Simulation summary

| formula | space group | functional | cell volume per atom [Å^3/atom] | experimental value |
|---|---|---|---|---|
| Mn(CO3)(O2) | No. 1 | r²SCAN+U+rVV10 | 12.1 | - |
| monoclinic CuO | C2/c | r²SCANh | 10.6 | volume 10.11 Å³/atom (diffraction) |
| spinel ZnFe2O4 | Fd-3m | B3LYP | 11.0 | volume 10.74 Å³/atom (diffraction) |
| VCr2Ga | No. 131 | DFT (r2SCAN) | 14.1 | - |
| BiMgF6 | R-3 | DFT (r2SCAN) | 14.2 | - |
| Li3Co2Fe2O8 | No. 2 | r²SCAN+U | 9.1 | - |
| LiPu2N3 | No. 71 | DFT (r2SCAN) | 14.2 | - |
| Ba4AsP | No. 123 | r²SCAN+rVV10 | 38.3 | - |
| Fr2BiF6 | P-3m1 | DFT (r2SCAN) | 21.6 | - |